Computed values

compound & space group & system & functional & remark & result & measured \\
\hline
Fe2BSb & P21 & +2.25% biaxial strain in the (001) plane, other dimensions held & r²SCAN & - & net moment 1.05 μB/atom & - \\
CPbSnTi & P3m1 & - & GGA-PBEsol & - & volume 20.4 Å³/atom & - \\
Mo₃N₄Ti & R-3m & - & MACE-MPA-0 (machine-learned potential) & without LO-TO splitting & top optical phonon 520 cm-1 & - \\
SSeZr & P3m1 & - & PBE+rVV10L & doubtful: it includes the strain energy of another functional's geometry & energy of formation -1.48 eV/atom & - \\
B1 NSc & - & - & GGA-PBEsol & without LO-TO splitting & top optical phonon 305 cm-1 & NSc (Fm-3m): highest zone-centre phonon 340.7 cm⁻¹ (film, spectroscopic ellipsometry) \\
NaAg2PS4 & I-42m & -3.6% uniaxial strain along [001] & LDA & - & lattice constant a 6.052 Å; lattice constant c 9.041 Å; density 3.991 g/cm³; mean distance to the nearest neighbour 2.247 Å; shortest distance from S to its first shell of neighbours 2.051 Å; longest distance from S to its first shell of neighbours 2.051 Å & - \\
ordered W₀.₅Mo₀.₅O₃ & P4/mmm & pressurized to 3 GPa & HSE06@PBE & - & computed smallest direct gap 1.810 eV & - \\
WMo3N4 & P63mc & at 7.5 GPa & r²SCAN & - & volume 9.9 Å³/atom & - \\
N₃Nb₂Zr & P-3m1 & pressurized to 2 GPa & GGA-PBE & - & density of states within about 0.2 eV of the Fermi level 0.397 states/eV per atom & - \\
GeSi4C5 & I-4m2 & +0.8% biaxial strain in the (001) plane & LDA & - & mean electron mass 0.33 m_e & - \\
C₂Rh₆ScTe₂ & Pm & - & GGA-PBEsol & - & energy of formation -0.03 eV/atom & - \\
CuPt-ordered InAs₀.₅Sb₀.₅ & R3m & - & r²SCAN & - & energy relative to the P4mm structure -242.1 meV/atom & - \\